Simulation summary

According to PBEsol, Mn2ZrTiO6 in R3 (+1.5% uniaxial strain along [1-100]) has a calculated smallest direct gap of 1.408 eV.

According to LDA, sillimanite (Al2SiO5) has a calculated smallest direct gap of 5.297 eV. In experiments on it, the band gap is 9.1 eV (single crystal, XPS valence edge plus core-level electron energy loss onset).

At the HSE06@PBE level, wurtzite AlP in P63mc (at 2 GPa) shows a calculated smallest direct gap of 3.307 eV. Measurements on AlP (zincblende, F-43m) at ambient pressure find a smallest direct gap of 3.62 eV (298 K).

At the optB88-vdW level, tetragonal SnCdO2 in #129 (at 1.5 gigapascals) shows a calculated smallest direct gap of 1.270 eV.

According to PBE, tetragonal Al2GaSb3 in #119 has a calculated smallest direct gap of 0.743 eV.

At the HSE06@PBE level, PbMgF4 in Pmn21 shows a calculated smallest direct gap of 6.068 eV.

At the HSE06@PBE level, monoclinic ZnAg2C4N4S4 in #15 (+1.5% uniaxial deformation along [100]) shows a calculated smallest direct gap of 4.360 eV.

According to PBE, rhombohedral AlSc5N6 in #146 (at the lattice parameters of Ga5AlN6) has a calculated smallest direct gap of 3.303 eV.